monoclinic LiBO2 (space group P2_1/c) / rVV10 / lattice constant a: 5.853 Å / lattice constant b: 4.396 Å / lattice constant c: 6.400 Å / cell angle β: 115.15 degrees; vs experiment: a = 5.853, b = 4.346 Å (monoclinic, infinite BO2 chains, single crystal, P2_1/c setting, single-crystal XRD, on the paper's own axes)